formula & symmetry & system & measured & method & remark & result \\
\hline
TaReTe$_4$ & P$\bar{6}$m2 & - & - & optB88-vdW & - & formation energy per atom 0.00 eV per atom \\
CoPt & Pm$\bar{3}$m & lattice fixed to that of CoTi & unstrained CoPt (P4/mmm): ordered moment 1.7 μB (powder, for Co, neutron diffraction) & DFT (PBE) & - & DOS near E$_F$ (about ±0.2 eV) 1.607 states/eV per atom; average Fermi velocity 2.462 10⁵ m/s; spin polarization near the Fermi level -84.53 %; largest on-site spin moment 1.920 μB \\
Ba$_2$PbHfO$_6$ & Fm$\bar{3}$m & - & - & DFT (PBEsol) & - & formation energy per atom -2.67 eV per atom \\
hexagonal chromium disilicide & - & external pressure of 4.5 GPa & CrSi2 (P6222) at ambient pressure: smallest direct gap 0.67 eV (optical absorption) & hybrid DFT (HSE06) & - & calculated smallest direct gap 1.498 eV \\
rutile hafnium oxide & P4$_2$/mnm & - & HfO2 (P21/c): Debye temperature 484 K (polycrystal, from elastic constants, from sonic-resonance elastic moduli); HfO2 (phase not stated): Poisson's ratio 0.25 (bulk value) & DFT (PBE) & - & elastic modulus C$_{33}$ 450.0 GPa; elastic modulus C$_{44}$ 100.8 GPa; Hill-averaged Poisson ratio 0.290; polycrystalline longitudinal sound velocity 6.136 km s⁻¹; transverse acoustic velocity v$_T$ in polycrystalline form 3.337 km s⁻¹; θ$_D$ from the mean sound velocity 473.2 K \\
Sr$_2$TiMnO$_6$ & Fm$\bar{3}$m & - & - & SevenNet-0 (machine-learned potential) & not the ground state & volume 11.8 A^3/atom \\
ZrO2 & - & sheet & - & hybrid DFT (HSE06) & - & valence band maximum below the vacuum level 8.93 eV \\
Ba$_2$ZrTiO$_6$ & Fm$\bar{3}$m & external pressure of 2.5 GPa & - & rigid-ion Morse (force field) & - & volume 13.5 A^3/atom \\
CaPdCoSb$_2$ & P$\bar{4}$m2 & - & - & PET-OMat-S (machine-learned potential) & - & volume 22.0 A^3/atom \\
AuAlSSe & R3m & - & - & optB88-vdW & - & DOS near E$_F$ (about ±0.2 eV) 0.128 states/eV per atom \\
C54-titanium disilicide & - & -1.5% strain along [001], no Poisson relaxation & - & DFT (PBE) & - & mean nearest-neighbor separation 2.515 angstrom; minimum first-shell distance around Ti 2.529 angstrom; longest Ti–neighbour distance in the first coordination sphere 2.781 angstrom \\
GePtS$_2$Se$_2$ & P3m1 & - & - & r²SCAN+rVV10 & doubtful: the average over energy may be far from the value at the Fermi level itself, and can even change the other way & DOS near E$_F$ (about ±0.4 eV) 0.139 states/eV per atom \\
B$_2$NP & P3m1 & uniaxial strain ε = +1% along [1$\bar{1}$00] & - & MACE-MPA-0 (machine-learned potential) & - & strain energy per atom 0.565 meV per atom; uniaxial tensile stress (negative in compression) 1.982 GPa \\
W8CoNiSi2 & P422 & -1.5% biaxial strain in the (001) plane & - & DFT (PBEsol) & - & lattice parameter a 5.817 angstrom; c-axis lattice parameter 4.893 angstrom; density ρ 16.49 g cm⁻³; mean nearest-neighbor separation 2.474 angstrom; minimum first-shell distance around Co 2.447 angstrom; longest Co–neighbour distance in the first coordination sphere 2.488 angstrom \\
FeSe & Cmme & +3% uniaxial strain along [010] & - & r²SCAN+rVV10 & - & magnetic moment 0.00 μB/atom \\
AsSbSeTe$_2$ & - & free-standing 2D crystal & - & DFT (PBEsol) & - & mean nearest-neighbor separation 2.832 angstrom; separation of the outermost nuclei along the surface normal 6.989 angstrom; lattice parameter a 4.025 angstrom; mean distance between the arsenic site and the 6 closest atoms 2.805 angstrom \\